Simulation summary

PBEsol run on antifluorite magnesium silicide, uniaxial strain ∥ [111]: +2% finished: average volume per atom = 21 Å^3/atom [experiment: unstrained Mg2Si (Fm-3m): volume 21.34 Å³/atom (diffraction)]
PBEsol run on rocksalt strontium selenide [Fm-3m, cubic] finished: average volume per atom = 30 Å^3/atom [experiment: volume 30.23 Å³/atom (diffraction)]
PBEsol run on hexagonal close-packed zinc finished: average volume per atom = 14 Å^3/atom [experiment: volume 15.21 Å³/atom (diffraction)]
PBEsol run on zinc-blende CdSe [F-43m] finished: average volume per atom = 28 Å^3/atom [experiment: CdSe (P63mc): volume 28.05 Å³/atom (diffraction)]
PBEsol run on MgZnO2 [R3m] finished: average volume per atom = 12 Å^3/atom
PBE run on NbTaN2 [P-6m2, hexagonal] finished: average volume per atom = 11 Å^3/atom
r2SCAN run on hexagonal NiSe [P63/mmc] finished: average volume per atom = 15 Å^3/atom [experiment: volume 15.51 Å³/atom (diffraction)]
LDA run on α-copper gallium oxide finished: average volume per atom = 11 Å^3/atom [experiment: volume 11.32 Å³/atom (diffraction)]
PET-OMat-S (machine-learned potential) run on NaSbF6 (sodium hexafluoroantimonate(V)) [Fm-3m, cubic], under 10 GPa finished: average volume per atom = 15 Å^3/atom [experiment: NaSbF6 (Fm-3m) at ambient pressure: volume 17.13 Å³/atom (diffraction)]
r2SCAN+rVV10 run on rocksalt magnesia finished: average volume per atom = 9 Å^3/atom [experiment: volume 9.33 Å³/atom (diffraction)]
LDA run on B4AsN3 [P-43m, cubic] finished: average volume per atom = 8 Å^3/atom
PET-OMat-S (machine-learned potential) run on β-zirconium finished: average volume per atom = 23 Å^3/atom [experiment: volume 23.72 Å³/atom (diffraction)]